Task: estimate the rev-vdW-DF2 result for NbPd<sub>2</sub>Au (R-3m, rhombohedral).
Answer: average DOS within approximately ±0.2 eV of the Fermi level 0.751 states/eV per atom and average electron speed at the Fermi level 5.170 10⁵ m/s

Q: What does LDA (VWN) give for trigonal PtSe₂Te₂V (P3̄m1, trigonal)?
A: The average DOS within approximately ±0.2 eV of the Fermi level is 0.574 states/eV per atom, the spin polarization ratio near the Fermi energy is 36.72 % and the maximum atom-resolved spin moment is 1.044 μ_B.

Task: estimate the DFT-PBEsol result for Ta2FeIr2CoAl2 (P-4m2).
Answer: average DOS within approximately ±0.2 eV of the Fermi level 0.512 states/eV per atom, spin polarization ratio near the Fermi energy 54.00 % and maximum atom-resolved spin moment 1.311 μ_B

Q: What does r2SCAN+rVV10 give for FeCoPt<sub>4</sub>Ni<sub>4</sub> (P4mm, tetragonal)?
A: The average DOS within approximately ±0.2 eV of the Fermi level is 0.838 states/eV per atom, the spin polarization ratio near the Fermi energy is -62.06 % and the maximum atom-resolved spin moment is 3.180 μ_B.

Q: What does DFT-PBEsol give for Ta<sub>5</sub>Pd (C2/m, monoclinic)?
A: The average DOS within approximately ±0.2 eV of the Fermi level is 0.753 states/eV per atom.

Task: estimate the OFR2 result for Sc<sub>4</sub>S<sub>3</sub> (Cmmm, orthorhombic).
Answer: average DOS within approximately ±0.2 eV of the Fermi level 0.512 states/eV per atom

Q: What does DFT-PBEsol give for Ni<sub>2</sub>CoAl<sub>4</sub> (P4/mmm, tetragonal)?
A: The average DOS within approximately ±0.2 eV of the Fermi level is 0.611 states/eV per atom, the spin polarization ratio near the Fermi energy is -10.83 %, the G<sub>Hill</sub> is 72.48 GPa, the VRH-averaged elastic modulus E is 187.0 GPa, the C<sub>11</sub> is 270.0 GPa and the C<sub>12</sub> is 44.13 GPa.

Task: estimate the DFT-HSE06 result for Sc4PtNi2Sn (R-3m).
Answer: average DOS within approximately ±0.2 eV of the Fermi level 0.507 states/eV per atom

Task: estimate the HSEsol result for Sr<sub>4</sub>CaCu (P4/mmm, tetragonal) (remark: doubtful).
Answer: average DOS within approximately ±0.2 eV of the Fermi level 0.906 states/eV per atom

Q: What does PBEsol+SOC give for Zr<sub>6</sub>FeGaSn (P-6, hexagonal) (-3% biaxial strain in the (0001) plane)?
A: The average DOS within approximately ±0.2 eV of the Fermi level is 1.290 states/eV per atom.

Task: estimate the DFT-r2SCAN result for MoCu<sub>2</sub>B<sub>4</sub> (Immm, orthorhombic).
Answer: average DOS within approximately ±0.2 eV of the Fermi level 0.540 states/eV per atom

Task: estimate the TPSS result for Na2Sc2As2O (I4/mmm) (+3.6% uniaxial strain along [001]).
Answer: average DOS within approximately ±0.2 eV of the Fermi level 0.090 states/eV per atom

Task: estimate the r2SCAN+rVV10 result for orthorhombic CoNiPtSi₃ (Pmm2, orthorhombic).
Answer: average DOS within approximately ±0.2 eV of the Fermi level 0.515 states/eV per atom

Q: What does DFT-HSE06 give for Al<sub>5</sub>Sb<sub>4</sub>As (R-3m, rhombohedral)?
A: The average DOS within approximately ±0.2 eV of the Fermi level is 0.372 states/eV per atom.

Q: What does DFT-r2SCAN give for SrMg<sub>2</sub>Hg<sub>2</sub> (I4/mmm, tetragonal) (+1.6% biaxial strain in the (100) plane) (remark: doubtful: the k-mesh, or the interpolation on it, may be too coarse)?
A: The average DOS within approximately ±0.2 eV of the Fermi level is 0.534 states/eV per atom, the strain energy is 1.131 meV atom⁻¹ and the average in-plane stress (tensile positive) is 0.312 GPa.

Q: What does DFT-PBEsol give for Hf4Zr2FeAs2 (Amm2)?
A: The average DOS within approximately ±0.2 eV of the Fermi level is 0.873 states/eV per atom.

Q: What does DFT-PBEsol give for double perovskite Ba<sub>2</sub>CuOsO<sub>6</sub> (-4.5% biaxial strain in the (001) plane, other dimensions held)?
A: The average DOS within approximately ±0.2 eV of the Fermi level is 0.622 states/eV per atom, the spin polarization ratio near the Fermi energy is 50.03 %, the maximum atom-resolved spin moment is 0.508 μ_B and the average in-plane stress (tensile positive) is -17.14 GPa.

Q: What does DFT-r2SCAN give for MnGa<sub>4</sub> (Im-3m, cubic) (+1.5% shear strain between [110] and [001]) (remark: not the ground state)?
A: The average DOS within approximately ±0.2 eV of the Fermi level is 0.281 states/eV per atom, the spin polarization ratio near the Fermi energy is 68.26 %, the maximum atom-resolved spin moment is 1.146 μ_B, the strain energy is 0.858 meV atom⁻¹ and the shear stress is 1.077 GPa.
Experiment gives MnGa4 (Im-3m) an ordered moment of 0.8 μB (for Mn, at 1.5 K, by neutron powder diffraction, on a polycrystal).

Task: estimate the SOGGA11 result for Pd<sub>4</sub>In<sub>3</sub> (I4/mmm, tetragonal) (on the lattice of Ag4In3) (remark: doubtful).
Answer: average DOS within approximately ±0.2 eV of the Fermi level 0.476 states/eV per atom

Q: What does r2SCAN+SOC give for SrMoS<sub>3</sub> (Pm-3m, cubic) (at 3 GPa)?
A: The average DOS within approximately ±0.2 eV of the Fermi level is 0.480 states/eV per atom.

Task: estimate the DFT-r2SCAN result for Y<sub>4</sub>AgAuZn<sub>2</sub> (Pmm2, orthorhombic).
Answer: average DOS within approximately ±0.2 eV of the Fermi level 0.632 states/eV per atom

Q: What does DFT-r2SCAN give for CNb<sub>2</sub> (P-3m1, trigonal)?
A: The average DOS within approximately ±0.2 eV of the Fermi level is 0.334 states/eV per atom and the average electron speed at the Fermi level is 3.489 10⁵ m/s.

Q: What does DFT-HSE06 give for NiZn (Pm-3m) (on the lattice of NiNb)?
A: The average DOS within approximately ±0.2 eV of the Fermi level is 0.293 states/eV per atom, the spin polarization ratio near the Fermi energy is -7.54 % and the maximum atom-resolved spin moment is 0.629 μ_B.

Q: What does DFT (LDA) give for B19 VPt (+1.2% uniaxial strain along [100]) (remark: doubtful: the average over energy may be far from the value at the Fermi level itself, and can even change the other way)?
A: The average DOS within approximately ±0.2 eV of the Fermi level is 0.943 states/eV per atom.

Task: estimate the r2SCAN+rVV10 result for WZrTiSe<sub>6</sub> (Cm, monoclinic).
Answer: average DOS within approximately ±0.2 eV of the Fermi level 0.493 states/eV per atom

Q: What does WC give for Ti<sub>3</sub>Cu (Pm-3m, cubic) (-0.5% biaxial strain in the (110) plane)?
A: The average DOS within approximately ±0.2 eV of the Fermi level is 1.656 states/eV per atom and the average electron speed at the Fermi level is 1.662 10⁵ m/s.

Q: What does DFT-PBEsol give for MnFe2Pt2Ni5 (P4mm)?
A: The average DOS within approximately ±0.2 eV of the Fermi level is 1.292 states/eV per atom, the spin polarization ratio near the Fermi energy is -36.76 % and the maximum atom-resolved spin moment is 3.210 μ_B.

Task: estimate the DFT (LDA) result for Co<sub>7</sub>Sn (Fm-3m, cubic) (remark: doubtful).
Answer: average DOS within approximately ±0.2 eV of the Fermi level 1.466 states/eV per atom

Q: What does DFT-r2SCAN give for CaCuBi (P6<sub>3</sub>mc, hexagonal) (remark: doubtful: it relaxed to a cell whose proportions differ from the given one's by over 8%)?
A: The average DOS within approximately ±0.2 eV of the Fermi level is 0.069 states/eV per atom and the ΔE relative to P63/mmc is -0.14 meV atom⁻¹.

Task: estimate the r2SCAN+rVV10 result for SrAu<sub>3</sub>Ni<sub>2</sub> (P6/mmm, hexagonal) (remark: doubtful: the cells may be in different spin or electronic states, so their differences needn't come from the stated change).
Answer: average DOS within approximately ±0.2 eV of the Fermi level 0.484 states/eV per atom

Task: estimate the DFT (LDA) result for Mg<sub>2</sub>PtSn (Cmc2<sub>1</sub>, orthorhombic).
Answer: average DOS within approximately ±0.2 eV of the Fermi level 0.339 states/eV per atom

Q: What does DFT (LDA) give for MnFe3Al2 (Cmmm) (at 8 GPa)?
A: The average DOS within approximately ±0.2 eV of the Fermi level is 1.001 states/eV per atom, the spin polarization ratio near the Fermi energy is 39.59 % and the maximum atom-resolved spin moment is 1.310 μ_B.